DFT results

Crystal  Symmetry  lab value  Theory  Result
Al3 N4 Sc1  Pmn2$_{1}$  -  DD-RSH-CAM  calculated VBM–CBM gap 5.73 eV
ZnTiN2  P3m1  -  hybrid DFT (HSE06)  calculated direct band gap 2.49 eV
C3 O1 Ti4  R$\bar{3}$m  -  DFT (r2SCAN)  atomic volume 10.1 Å^3/atom
Ge1 La1 Ni2 Sb1  P4/nmm  -  r2SCAN+rVV10  atomic volume 18.4 Å^3/atom
calcite-type FeBO3  R-3c  volume = 8.95 Å³/atom (diffraction)  r2SCAN+rVV10  atomic volume 8.9 Å^3/atom
Ga4As3P  P-43m  -  full matrix elements in PBEsol, on HSE06's bands  μ$_{n}$ computed using full matrix elements 7000 cm²/Vs
B1 Ca1 K1 O3  C2/c  -  r2SCAN0  calculated VBM–CBM gap 6.31 eV
Ge1 Rh3 Sm2  R$\bar{3}$m  -  r2SCAN, with independent particles  extinction coefficient κ of the film at a wavelength of 193 nm 2.09; refractive index n of the film at 193 nm 1.43; absorber thickness for OD = 3 at λ = 193 nm 52 nm
As3 In4 P1  P$\bar{4}$3m  -  r2SCAN with spin-orbit coupling  E$_{inv}$ (r2SCAN, negative for inverted bands) 0.29 eV
Au4 Pb3  Cmcm  -  DFT (r2SCAN)  magnetic moment 0.00 μ_B/atom
As4 Ca1 Cd1 Sn2  I$\bar{4}$  -  r2SCAN+rVV10  shear modulus 13 GPa; Young's modulus 36 GPa
Y3Pd4  R-3  -  DFT (r2SCAN)  atomic volume 20.6 Å^3/atom
I3 Rh1 Te6  R$\bar{3}$c  -  derived from AMSET without the carriers' screening of phonons (r2SCAN's bands fitted to HSE06's, with spin-orbit coupling), and from the phonons' Boltzmann equation (r2SCAN+rVV10)  p-type zT_max at 600 K with κ$_{lat}$ extrapolated from 300 K 1.224
C1 N2 Zn1  I$\bar{4}$2d  -  G0W0@r2SCAN, before the exciton  calculated QP gap E$_{g}$ (G₀W₀, no e–h interaction) 5.63 eV
double perovskite Ca$_{2}$MgWO$_{6}$  -  -  r2SCAN+rVV10  B$_{0}$ 155 GPa
HfTaN  P4/nmm  -  DFT (r2SCAN)  ρ$_{calc}$ 14.72 g cm⁻³; energy relative to the most stable decomposition products 52 meV per atom; E$_{coh}$ per atom 7.62 eV atom⁻¹; total DOS at the Fermi energy 0.45 per eV per atom